r2SCAN+D3(BJ) gives ordered ZnS0.6Se0.4 (No. 160) a computed largest E_g near the Fermi energy of 2.021 eV and a computed energy of the lowest unoccupied state relative to the highest occupied state of 2.021 eV. LDA gives Tl_{Hg} in HgO (No. 154) (sublattice concentration 1/12) a computed largest E_g near the Fermi energy of 0.611 eV and a computed energy of the lowest unoccupied state relative to the highest occupied state of 0.000 eV. In the lab, undoped HgO (Pnma) shows a band gap of 2.21 eV (300 K). r2SCAN+SOC gives Ba3Ca3As2P4 (P-62m) a computed largest E_g near the Fermi energy of 0.361 eV and a computed energy of the lowest unoccupied state relative to the highest occupied state of 0.361 eV. HSE gives P_{O} in škáchaite (CaCoC2O6) (sublattice concentration 1/24) a computed largest E_g near the Fermi energy of 2.035 eV, a computed energy of the lowest unoccupied state relative to the highest occupied state of 2.035 eV, a net magnetic moment of the simulation cell (spin only) of 11 μB and a maximum spin magnetic moment on a single atom of 2.730 μB. HSE gives BaZrAs2O8 (No. 147) a computed largest E_g near the Fermi energy of 6.080 eV and a computed energy of the lowest unoccupied state relative to the highest occupied state of 6.080 eV. AK13 predicts that a vanadium atom occupying a Cd lattice site in wurtzite-stannite Cu2CdSiS4 (sublattice concentration 1/4) has a computed largest E_g near the Fermi energy of 1.112 eV and a computed energy of the lowest unoccupied state relative to the highest occupied state of 1.112 eV. Experimentally, undoped Cu2CdSiS4 (wurtz-stannite, Pmn21) has a band gap of 2.45 eV (300 K, indirect). r²SCAN predicts that neutral H_{i} in MgCd5S2Te4 (No. 1) (supercell of 24 atoms) has a computed largest E_g near the Fermi energy of 0.690 eV and a computed energy of the lowest unoccupied state relative to the highest occupied state of 0.000 eV. DD-r2SCANH predicts that InGaAl2N4 (No. 121) has a computed largest E_g near the Fermi energy of 3.747 eV and a computed energy of the lowest unoccupied state relative to the highest occupied state of 3.747 eV. HSE predicts that Sb_{Pb} (site 3 of 6) in Pb6SnSe4Te3 (No. 8) (sublattice concentration 1/18) has a computed largest E_g near the Fermi energy of 0.522 eV and a computed energy of the lowest unoccupied state relative to the highest occupied state of 0.000 eV. HSE gives In_{Cu} in delafossite YCuO2 (No. 166) (sublattice concentration 1/13) a computed largest E_g near the Fermi energy of 2.081 eV and a computed energy of the lowest unoccupied state relative to the highest occupied state of 2.081 eV. In the lab, undoped YCuO2 (phase not stated) shows an optical gap of 3.5 eV. HSE predicts that Zn_{Ga} (site 1 of 4) in Ga2AlAsSb2 (No. 6) (sublattice concentration 1/8) has a computed largest E_g near the Fermi energy of 0.436 eV and a computed energy of the lowest unoccupied state relative to the highest occupied state of 0.000 eV. DD-r2SCANH predicts that wurtzite-stannite Ag2ZnSiS4 has a computed largest E_g near the Fermi energy of 2.998 eV and a computed energy of the lowest unoccupied state relative to the highest occupied state of 2.998 eV. Experiment gives Ag2ZnSiS4 (monoclinic, Pc) a band gap of 3.28 eV (direct). HSE06+SOC predicts that Se_{Te} (site 2 of 2) in SrAl2Te4 (No. 66) (sublattice concentration 1/24) has a computed largest E_g near the Fermi energy of 2.063 eV and a computed energy of the lowest unoccupied state relative to the highest occupied state of 2.063 eV. DD-r2SCANH predicts that PtS (No. 84) has a computed largest E_g near the Fermi energy of 0.877 eV and a computed energy of the lowest unoccupied state relative to the highest occupied state of 0.877 eV. Experiment gives PtS (P42/mmc) a band gap of 1.4 eV (powder, diffuse reflectance). HSE predicts that Se_{O} (site 2 of 2) in trirutile Ta2VO6 (sublattice concentration 1/24) (remark: not the ground state) has a computed largest E_g near the Fermi energy of 1.396 eV, a computed energy of the lowest unoccupied state relative to the highest occupied state of 1.396 eV, a net magnetic moment of the simulation cell (spin only) of 12 μB and a maximum spin magnetic moment on a single atom of 2.402 μB. GGA-PBEsol gives S_{O} (4-fold site) in Ba2LaTaO6 (No. 12) (16.7% S doping) a computed largest E_g near the Fermi energy of 2.803 eV and a computed energy of the lowest unoccupied state relative to the highest occupied state of 2.803 eV.